rock salt magnesium telluride, uniaxially strained by -2% along [111] by PBE+D3(BJ) -> mean atomic volume 25.1 Å3/atom [measured: unstrained MgTe (P63mc): volume 33.00 Å³/atom (diffraction)]
L10 CoPt (space group P4/mmm) by PBEsol -> mean atomic volume 12.9 Å3/atom [measured: volume 13.34 Å³/atom (diffraction)]
zinc silicate-II by rigid-ion Morse (force field) -> mean atomic volume 11.3 Å3/atom [measured: Zn2SiO4 (R-3): volume 12.42 Å³/atom (diffraction)]
orthorhombic ordered Ge$_{0.75}$Si$_{0.25}$O$_2$ (space group Cmmm), ε$_{biax}$ = +1% in the (001) plane by PBEsol -> mean atomic volume 9.1 Å3/atom
HfZrO4 (space group P-4m2), +3% uniaxial strain along [110] by vdW-DF2 -> mean atomic volume 12.4 Å3/atom
zinc-blende FeN (space group F-43m), +0.5% biaxial strain in the (001) plane by PBE -> mean atomic volume 9.5 Å3/atom [measured: unstrained FeN (F-43m): volume 9.99 Å³/atom (diffraction)]
orthorhombic Ir$_3$Pt (space group Cmmm), uniaxially strained by +0.8% along [100] by PBE -> mean atomic volume 14.8 Å3/atom
monoclinic ordered Zr$_{0.25}$Ti$_{0.75}$O$_2$ (space group Cm) by PBE -> mean atomic volume 12.9 Å3/atom